SbAlO3 (space group #99), pressurized to 2 GPa by LDA => theoretical E_g^dir 1.971 eV
α-PbO (space group P4/nmm) by rev-vdW-DF2 => softest optical mode frequency at q = 0 (negative if unstable) 81.73 cm-1
BaMnGe2 (space group #139) by PET-OMat-S (machine-learned potential) => V/N 24.6 Å3/atom
Ba2ZrPbO6 (space group I4/m), +0.8% biaxial strain in the (001) plane by GGA-PBEsol (remark: without LO-TO splitting) => highest optical phonon frequency at Γ 714 cm-1
TiNbAlC (space group #164) by r²SCAN => V/N 14.2 Å3/atom
VTi3Si4 (space group Pmmm), +1% biaxial strain in the (001) plane by r²SCAN => theoretical band-gap energy 0.00 eV
GeSiO4 (space group P321), +2% biaxial strain in the (0001) plane, other dimensions held by GGA-PBEsol (remark: doubtful) => directional harmonic mean hole mass ⟨1/m_h*⟩⁻¹ 2.193 m_0
VBrCl (space group #8), under uniaxial strain of +1% in the [100] direction, other dimensions fixed by PBE+D3(BJ) => magnetic moment 0.00 μB per atom
In2Ga5N2Sb5 (space group #8) by GGA-PBEsol => V/N 21.7 Å3/atom
MnFe4B2Si (space group #140) by GGA-PBE => highest spin magnetic moment among all atomic sites 2.150 μ_B
CoNiGe (space group P3m1) by BLYP => theoretical band-gap energy 0.00 eV
Fe3Co3S8 (space group #166), (0001) in-plane biaxial strain of -1.5% by LDA => magnetic moment 0.25 μB per atom
RbAgF3 (space group #221), relaxed from Pm-3m by r²SCAN => ΔE_f -2.07 eV atom⁻¹
Ti4VCrC4 (space group #12) by LDA => ΔE_f -0.60 eV atom⁻¹
HfWZr2Si4 (space group #6) by PET-OMat-S (machine-learned potential) => softest optical mode frequency at q = 0 (negative if unstable) 111.2 cm-1
sodium tetrahydroxyborate (NaH4BO4) (space group #14), pressurized to 1 GPa by PBE+D3(BJ) => a 6.084 Å, cell length b 10.12 Å, c 5.863 Å, density 2.036 g/cc, average nearest-neighbor distance ⟨d_NN⟩ 1.168 Å, shortest center-to-vertex distance in the Na coordination polyhedron 2.274 Å; vs experimental value: NaH4BO4 (P21/c): a = 6.143 Å (X-ray diffraction, on the paper's own axes); NaH4BO4 (triclinic, P-1) at ambient pressure: density = 1.91 g/cm³ (specific gravity)
anatase TiO2 (space group I41/amd), -1.6% biaxial strain in the (100) plane by CHGNet 0.3.0 (machine-learned potential) => strain energy 3.925 meV/atom, ⟨σ_∥⟩ (tension positive) -3.589 GPa
cubic zirconium nitride by GGA-PBEsol (remark: without LO-TO splitting) => highest optical phonon frequency at Γ 502 cm-1
NaPt4Sb2 (space group #166) by GGA-PBE => ΔE_f -0.28 eV atom⁻¹
AlSbO2Se2 (space group #65) by TPSS (remark: doubtful: it includes the strain energy of another functional's geometry) => ΔE_f -1.01 eV atom⁻¹
layered α-lithium aluminate, (0001) in-plane biaxial strain of -2.4% by PET-MAD-S 1.6 (machine-learned potential) => strain energy 15.30 meV/atom, ⟨σ_∥⟩ (tension positive) -13.48 GPa
Ga3AlP3As (space group #8), (001) in-plane biaxial strain of +3% by GGA-PBE => longest P bond length in the first coordination shell 2.442 Å, ε_⊥ (normal to the (001) plane) -2.011 %
WReS3Se (space group #8) by GGA-PBEsol => theoretical band-gap energy 0.00 eV
Sr2ZrRuO6 (space group #87), +0.5% [100] uniaxial strain by MACE-MPA-0 (machine-learned potential) => strain energy 0.161 meV/atom, uniaxial tensile stress (negative in compression) 0.766 GPa
BaCa3O4 (space group #12), -2.25% equibiaxial strain in (010), other strain components zero by GGA-PBEsol (remark: doubtful) => strain energy 11.86 meV/atom
CuAu-ordered GaAlN2 by WC => V/N 11.0 Å3/atom
ZrMoCN (space group #160) by LAK => ΔE_f -0.77 eV atom⁻¹
InAl3As4 (space group P-43m), +0.75% uniaxial strain along [001] by GGA-PBE (remark: doubtful) => average high-frequency dielectric constant 10.86, zero-frequency electronic refractive index (directional average) 3.295
HfNb4N5 (space group I4/mmm), +1.5% uniaxial strain along [001], other dimensions held by GGA-PBE => density of states within about 0.2 eV of the Fermi energy 0.367 states/eV per atom, strain energy 3.609 meV/atom, uniaxial tensile stress (negative in compression) 7.297 GPa
Eu2GaAl3 (space group #166), (0001) in-plane biaxial strain of -1.5% by MACE-MPA-0 (machine-learned potential) => V/N 21.2 Å3/atom
GaAl4Sb5 (space group #44), (100) in-plane biaxial strain of +0.75% by GGA-PBEsol (remark: doubtful) => average high-frequency dielectric constant 13.28, zero-frequency electronic refractive index (directional average) 3.644
Cu3In2AlO6 (space group #12), (001) in-plane biaxial strain of +2% by SevenNet-0 (machine-learned potential) => strain energy 6.999 meV/atom, ⟨σ_∥⟩ (tension positive) 4.386 GPa